DFT results

[GFN1-xTB (tight binding)] Ti2V3MoN6 (#156) (remark: doubtful: it relaxed to a cell whose proportions differ from the given one's by over 8%; without LO-TO splitting): highest phonon wavenumber at q = 0 (without LO–TO splitting) = 517 cm-1
[CHGNet 0.3.0 (machine-learned potential)] BiRuFe2O6 (#146) (remark: without LO-TO splitting): highest phonon wavenumber at q = 0 (without LO–TO splitting) = 572 cm-1
[MACE-MPA-0 (machine-learned potential)] Cu2GaScO4 (#164) (remark: without LO-TO splitting): highest phonon wavenumber at q = 0 (without LO–TO splitting) = 680 cm-1
[PBE+D3(BJ)] CaH2O2 (P-3m1), +1.5% biaxial strain in the (0001) plane (remark: without LO-TO splitting): highest phonon wavenumber at q = 0 (without LO–TO splitting) = 3717 cm-1; vs observed: unstrained CaH2O2 (portlandite, P-3m1): highest zone-centre phonon = 3637 cm⁻¹ (powder, FTIR)